* H2YGaO4 (Pm), -3% biaxial strain in the (001) plane: HSEsol calculated E$_{g}$ 4.9 eV
* Ba$_{2}$TiNbO$_{6}$ (No. 164): DFT-LDA calculated E$_{g}$ 0.0 eV
* TaWS$_{2}$Se$_{2}$, isolated sheet, in-plane uniaxial ε = +0.8%, ⊥ shortest lattice translation: DFT (PBEsol) N(E) within ~0.2 eV of E$_{F}$ 0.474 states/eV per atom, energy difference ΔE with respect to the unstrained lattice 0.524 meV/atom, 2D uniaxial stress σ (positive in tension) 0.888 N/m
* PbCl2 (P42/mnm): DFT (PBE) static dielectric constant κ 20; vs experimental value: PbCl2 (C23, Pnma): static permittivity 33.5 (at 5 MHz)
* MgCu$_{2}$GeTe$_{4}$ (No. 82): DFT (PBEsol) unit-cell edge length a 6.061 angstrom, lattice parameter c 12.16 angstrom, D$_{calc}$ 5.459 g/cm^3, ⟨d$_{NN}$⟩ 2.583 angstrom
* hexagonal LaCl$_{3}$: DFT (PBEsol) frequency of the lowest Γ-point optical mode (negative values denote imaginary frequencies) 83.20 cm^-1, mean electronic dielectric constant ε$_{∞}$ 3.924, direction-averaged n(0) 1.981, linear birefringence (e-ray index minus o-ray index) 0.091; vs experimental value: electronic permittivity 3.71 (hexagonal, single crystal, along c, IR reststrahlen reflection fit), refractive index 1.9 (hexagonal)
* TiHf$_{2}$NbC$_{4}$ (No. 12), (100) plane strained biaxially by +0.8%: DFT (PBEsol) N(E) within ~0.2 eV of E$_{F}$ 0.239 states/eV per atom, energy difference ΔE with respect to the unstrained lattice 2.585 meV/atom, mean in-plane normal stress in the tension-positive convention 4.506 GPa
* LiMg$_{5}$O$_{3}$F$_{5}$ (No. 160): DFT (PBEsol) cell volume per atom 11 Å³/atom
* Pt$_{3}$Sb$_{2}$Se$_{2}$ (No. 199): MACE-MPA-0 (machine-learned potential) (remark: without LO-TO splitting) highest optical phonon frequency at Γ 210 cm^-1
* Y$_{2}$TaNbO$_{8}$ (No. 5), (001) plane strained biaxially by -1%: DFT (PBEsol) maximum distance from Y to its first-shell neighbors 2.418 angstrom, out-of-plane strain normal to (001) 0.899 %
* Lu$_{2}$CoZrO$_{6}$ (No. 225), in the La$_{2}$CoZrO$_{6}$ lattice: DFT (PBE) ⟨d$_{NN}$⟩ 2.170 angstrom, mean distance d$_{avg}$ of the 12 nearest atoms from the Lu site 2.860 angstrom
* ordered Hf$_{0.5}$Ti$_{0.5}$S$_{2}$ (No. 156): rev-vdW-DF2 electron band mass 0.96 m0
* Hf$_{2}$ZrTiS$_{8}$ (No. 25), P = 4.5 GPa: r2SCAN meta-GGA directional harmonic mean hole mass ⟨1/m$_{h}$*⟩⁻¹ 0.370 m0
* M'-type YTaO$_{4}$, (100) plane strained biaxially by -1%: DFT (PBEsol) unit-cell edge length a 5.138 angstrom, cell parameter along the b axis 5.368 angstrom, lattice parameter c 5.234 angstrom, D$_{calc}$ 7.732 g/cm^3, ⟨d$_{NN}$⟩ 1.975 angstrom, minimum first-shell distance around Ta 1.875 angstrom; vs experimental value: YTaO4 (M' monoclinic, P2/c): density 7.55 g/cm³ (lightly doped phosphor); YTaO4 (P2/c): a = 5.11, c = 5.292 Å (XRD, on the paper's own axes)
* MoSSe, isolated sheet: r2SCAN+rVV10 (remark: doubtful) N(E) within ~0.2 eV of E$_{F}$ 0.423 states/eV per atom
* Zr$_{3}$PtS$_{8}$ (No. 166), (11$\bar{2}$0) plane strained biaxially by -3%: r2SCAN meta-GGA directional harmonic mean hole mass ⟨1/m$_{h}$*⟩⁻¹ 0.555 m0
* RbAgGeF6 (P3m1), on the lattice of RbKGeF6: vdW-DF calculated E$_{g}$ 3.1 eV
* Pt3S2Se4 (P3m1), +1% biaxial strain in the (0001) plane: PBE+D3(BJ) unit-cell edge length a 3.746 angstrom, lattice parameter c 14.05 angstrom, D$_{calc}$ 9.386 g/cm^3, ⟨d$_{NN}$⟩ 2.485 angstrom, minimum first-shell distance around Se 2.509 angstrom, maximum distance from Se to its first-shell neighbors 2.520 angstrom
* ordered Hf$_{0.5}$Zr$_{0.5}$ (No. 187), (0001) plane strained biaxially by +2%: DFT (PBE) N(E) within ~0.2 eV of E$_{F}$ 0.893 states/eV per atom, mean Fermi speed 3.262 10⁵ m/s, mean in-plane normal stress in the tension-positive convention 3.394 GPa
* CdAg (Pm-3m): SevenNet-0 (machine-learned potential) cell volume per atom 20 Å³/atom; vs experimental value: volume 18.46 Å³/atom (diffraction)
* ordered W$_{0.5}$Mo$_{0.5}$Se$_{2}$, isolated sheet, biaxially strained in plane by -0.5%: PBE+SOC EA 3.6 eV
* NbAl$_{5}$ (No. 167): PET-OMat-S (machine-learned potential) E$_{f}$ -0.2 eV atom⁻¹
* cubic perovskite BaTiO$_{3}$, ε_[110] = +1%, uniaxial: vdW-DF-C09 calculated E$_{g}$ 1.7 eV; vs experimental value: unstrained BaTiO3 (Pm-3m): band gap 3.41 eV (thermal gap from high-temperature equilibrium conductivity (above 600 C), conductivity minimum vs PO2)
* SnSiO4 (P21): HSE06 hybrid DFT calculated direct gap E$_{g}$,dir 5.000 eV
* Hf$_{2}$SSe$_{2}$Te (No. 156), P3m1 configuration, 20% heteroatomic pairs: PBE+D3(BJ) cell volume per atom 25 Å³/atom
* CdCl$_{2}$ (No. 166), (0001) plane strained biaxially by +1%: PBE+D3 cell volume per atom 26 Å³/atom; vs experimental value: unstrained CdCl2 (R-3m): volume 24.94 Å³/atom (diffraction)
* BaMg$_{2}$Bi$_{2}$ (No. 164): PET-OMAD-S+D3(BJ) (machine-learned potential) frequency of the lowest Γ-point optical mode (negative values denote imaginary frequencies) 54.97 cm^-1
* LaCuOSe (No. 129), in the LaCuOS lattice: DFT (PBEsol) ⟨d$_{NN}$⟩ 2.384 angstrom, mean distance d$_{avg}$ of the 4 nearest atoms from the Se site 2.442 angstrom
* GeTi$_{3}$O$_{8}$ (No. 160): PET-OMAD-S (machine-learned potential) cell volume per atom 23 Å³/atom
* MnPS$_{3}$ (No. 12), ε_[100] = -4.5%, uniaxial: rev-vdW-DF2 cell volume per atom 19 Å³/atom
* LuAl2GaO6 (R3): SevenNet-l3i5 (machine-learned potential) elastic constant C$_{44}$ 79.76 GPa, ν$_{VRH}$ 0.297, v$_{L}$ (polycrystal) 6.813 km s⁻¹, speed of sound (shear waves, polycrystal) 3.664 km s⁻¹, Θ$_{D}$ (elastic) 561.9 K
* Zr$_{3}$WGe$_{3}$Si$_{5}$ (No. 3), applied [010]–[100] shear of +4.5%: DFT (PBE) ⟨d$_{NN}$⟩ 2.646 angstrom, minimum first-shell distance around Zr 2.681 angstrom, maximum distance from Zr to its first-shell neighbors 3.479 angstrom